DFT results

r²SCAN gives In<sub>7</sub>AgY<sub>8</sub>O<sub>24</sub>(011) in P-1, #2 a surface energy per unit area of 1.19 J/m².
an estimate of Ce³⁺'s light (r²SCAN+U ΔSCF and a learned potential's force constants, scaled to measurement) gives Li3Ca2PN4 in P21/m (remark: in a strongly distorted host) an estimated Ce³⁺ 5d–4f photoluminescence (PL) energy of 1.14 eV.
r²SCAN+rVV10 predicts that MgIn2SeS3 in C2/m has an incompressibility of 72 GPa.
r²SCAN+rVV10 gives MoTe2 in P-62c a net magnetization of 0.00 μB/atom.
r²SCAN, with faces that a learned potential relaxed and DFT didn't predicts that SrRb<sub>3</sub>IO<sub>6</sub> in R-3c, #167 has an energy of formation of a 5 nm nanocrystal based on surface slabs optimised with an ML potential instead of DFT of -1.499 eV per atom.
r²SCAN gives ordered Ge<sub>0.875</sub>Si<sub>0.125</sub>O<sub>2</sub> in Pmmm, #47 a net magnetization of 0.00 μB/atom.
In the lab, TeO3 (R-3c) shows a formation enthalpy of -352 kJ/mol. r²SCAN gives TeO<sub>3</sub> in Fd-3m, #227 an E<sub>form</sub> of -0.94 eV per atom.
r²SCAN gives MgSr<sub>20</sub>Ba<sub>6</sub>O<sub>26</sub> in Cm, #8 an incompressibility of 80 GPa.
r²SCAN predicts that Hg<sub>3</sub>Nb<sub>3</sub>Ta<sub>12</sub>N<sub>7</sub>(0001) in P-31m, #162 has an electron work function of 4.68 eV.
r²SCAN predicts that In<sub>3</sub>Ir<sub>2</sub>OsLa<sub>3</sub>(11-21) in P-62m, #189 has an adsorption energy of intact CH<sub>4</sub> (r²SCAN) of -0.15 eV.
Experimentally, V2O5 (Pmmn) has an electron affinity of 6.46 eV. r²SCAN+rVV10 gives the (001) facet of shcherbinaite (V<sub>2</sub>O<sub>5</sub>) a semi-local DFT ionization potential (IP) of 8.91 eV and a semi-local DFT electron affinity (EA) of 6.86 eV.
r²SCAN gives In<sub>4</sub>Zr<sub>5</sub> in I4/mmm, #139 (without spin polarization) a density of 7.43 g/cm^3, a cohesion energy of 4.46 eV per atom and a DOS(E<sub>F</sub>) of 0.762 per eV per atom.
the study of a defect (r²SCAN, along one configuration coordinate) gives lithium incorporated on the beryllium sublattice in Be<sub>2</sub>AsI in I-42d, #122 a FWHM of the defect emission band at room temperature of 0.38 eV and a Huang-Rhys factor of the defect of 8.3.
r²SCAN gives V<sub>8</sub>Mg<sub>2</sub>Li<sub>5</sub>NaB<sub>18</sub>F<sub>2</sub> in P3m1, #156 a density of 3.44 g/cm^3, a signed distance to the hull of all other phases (positive above) of 23 meV atom⁻¹, a cohesion energy of 5.41 eV per atom and a DOS(E<sub>F</sub>) of 0.32 per eV per atom.
HSEsol predicts that Sn<sub>11</sub>Li<sub>8</sub>SBr<sub>32</sub> in C2/m, #12 has a net magnetization of 0.00 μB/atom.
r²SCAN predicts that ZrP<sub>2</sub> in C2/m, #12 has a net magnetization of 0.00 μB/atom.
r²SCAN+rVV10 gives TaAlCsSi<sub>2</sub>N<sub>5</sub> in P3m1, #156 an E<sub>form</sub> of -1.23 eV per atom.
r²SCAN gives Ni<sub>3</sub>CoMg<sub>2</sub>(11-20) in P6<sub>3</sub>/mmc, #194 a surface energy per unit area of 1.79 J/m².
r²SCAN predicts that Al<sub>4</sub>Cu<sub>9</sub>Ra in I4/mcm, #140 has an E<sub>form</sub> of -0.18 eV per atom.
PBEsol predicts that LaB<sub>2</sub>C<sub>2</sub> in P4/mbm, #127 has an incompressibility of 173 GPa.
r²SCAN gives Cr<sub>2</sub>VB<sub>4</sub> in Immm, #71 (without spin polarization) a shear modulus of 244 GPa and an elastic modulus of 580 GPa.
r²SCAN+rVV10 gives Be<sub>3</sub>GeTe<sub>5</sub> in P1, #1 a density of 5.29 g/cm^3, a signed distance to the hull of all other phases (positive above) of 45 meV atom⁻¹ and a cohesion energy of 3.42 eV per atom.
HSE06 gives Na2SO3 in P-3 a calculated energy gap of 6.44 eV.
r²SCAN+rVV10 predicts that Bi<sub>2</sub>Mg<sub>2</sub>Ba(001) in I4/mmm, #139 (remark: may be polar) has a surface energy per unit area of 1.01 J/m².